First-principles data

According to PBE, orthorhombic intermetallic ScFePd in Imma has a ΔEf of -0.44 eV atom⁻¹.

According to SCAN, rhombohedral C2 Hf1 Si1 in R3m has a mean atomic volume of 13.0 Å³ per atom.

According to PBE, an atomically thin sheet of SnTe2 (tin telluride) has an a-axis lattice constant of 4.130 Å, an avg. NN distance rNN of 2.978 Å and a geometric thickness (center to center of the outermost atoms) of 3.568 Å.

According to GLLB-SC, AlB3N4 in Pmm2 has a computed min. direct gap of 5.206 eV.

At the r2SCAN level, hcp Pd shows a D(E) averaged from about 0.2 eV below to about 0.2 eV above EF of 2.189 states/eV per atom and an average Fermi velocity of 2.601 10⁵ m/s.

At the PBEsol level, In2GaAl3P6 in P-4m2 (-1% biaxial strain in the (110) plane) shows an a-axis lattice constant of 3.957 Å, a c lattice constant of 16.64 Å, a calculated density of 3.610 g/cm3, an avg. NN distance rNN of 2.392 Å, a minimum distance from Ga to its nearest neighbors of 2.378 Å and a distance from Ga to its farthest first-shell neighbor of 2.378 Å.

According to LDA, rhombohedral Mo6NiS8 (molybdenum nickel sulfide) in R-3 (at a pressure of 12 GPa) has a D(E) averaged from about 0.4 eV below to about 0.4 eV above EF of 0.556 states/eV per atom and a largest atomic spin magnetic moment of 0.000 Bohr magnetons.

At the r2SCAN level, cubic YB6 (yttrium boride) in Pm-3m shows a mean atomic volume of 9.8 Å³ per atom.

At the PBEsol level, tetragonal MgMoO4 (magnesium molybdenum oxide) in I41/amd (remark: without LO-TO splitting) shows a highest phonon wavenumber at q = 0 (without LO–TO splitting) of 945 1/cm.

According to r2SCAN, cubic Mn4N (manganese nitride) in Pm-3m has a density of states at the Fermi energy of 0.804 states/eV per atom, a spin polarization near the Fermi level of 36.97 % and a largest atomic spin magnetic moment of 3.412 Bohr magnetons. In the lab, Mn4N (Pm-3m) shows an ordered moment of 3.53 μB (ε, for Mn, 300 K, corner site Mn I (0,0,0), neutron diffraction).

At the GW (G0W0@PBE) level, monoclinic In2 O7 Si2 in C2/m shows a computed min. direct gap of 4.979 eV.

According to PBE0, trigonal CdZnS2 (cadmium zinc sulfide) in P3m1 (same cell size and shape as CdZnSe2) has a computed min. direct gap of 2.577 eV.

At the PBE level, Ruddlesden–Popper Li2SrNb2O7 in Cmcm (ε_biax = +1.5% in the (001) plane) shows a distance from O to its farthest first-shell neighbor of 2.265 Å and a strain perpendicular to the (001) plane of -0.953 %.

At the PBEsol level, Sc3In3AlN7 in Cm (+3% biaxial strain in the (001) plane) shows a mean atomic volume of 11.9 Å³ per atom.

At the PBE level, MoWCO in P3m1 shows a ΔEf of -0.28 eV atom⁻¹.

According to PET-OMat-S (machine-learned potential), orthorhombic intermetallic Zr2RhGa in Pmmm (remark: doubtful: it relaxed to a cell whose proportions differ from the given one's by over 8%) has a ΔEf of -0.61 eV atom⁻¹.

At the AM05 level, delta-WN in P-6m2 shows a D(E) averaged from about 0.2 eV below to about 0.2 eV above EF of 0.514 states/eV per atom and an average Fermi velocity of 7.054 10⁵ m/s.

According to PBEsol, an atomically thin sheet of Hf2 S2 Se1 Te1 (both in-plane lattice constants changed by -1.2%) has a total energy per atom referenced to zero strain of 3.208 meV/atom and an average in-plane stress σ2D (+ tensile, − compressive) of -0.963 N/m.

At the HSE06 level, cubic ZrO2 shows a computed min. direct gap of 5.365 eV. When ZrO2 (monoclinic, P21/c) is measured, the smallest direct gap is 5.3 eV (electron energy loss spectroscopy).

According to r2SCAN, hexagonal LiZnB2 (lithium zinc boride) in P-6m2 (remark: doubtful: it includes the strain energy of another functional's geometry) has a ΔEf of 0.11 eV atom⁻¹.

According to PBE, Si-I has a computed min. direct gap of 2.569 eV. When it is measured, the smallest direct gap is 3.5 eV (298 K, at zone centre).

At the PBE level, tetragonal AlVO4 (aluminum vanadium oxide) in I-4m2 (remark: doubtful) shows a hole effective mass (harmonic mean over directions) of 1.946 m_0.

At the WC level, Co3ZnC in Pm-3m shows a ΔEf of -0.05 eV atom⁻¹.

At the PBE level, orthorhombic Y2ZrO5 (yttrium zirconium oxide) in Cmcm shows a ΔEf of -3.56 eV atom⁻¹.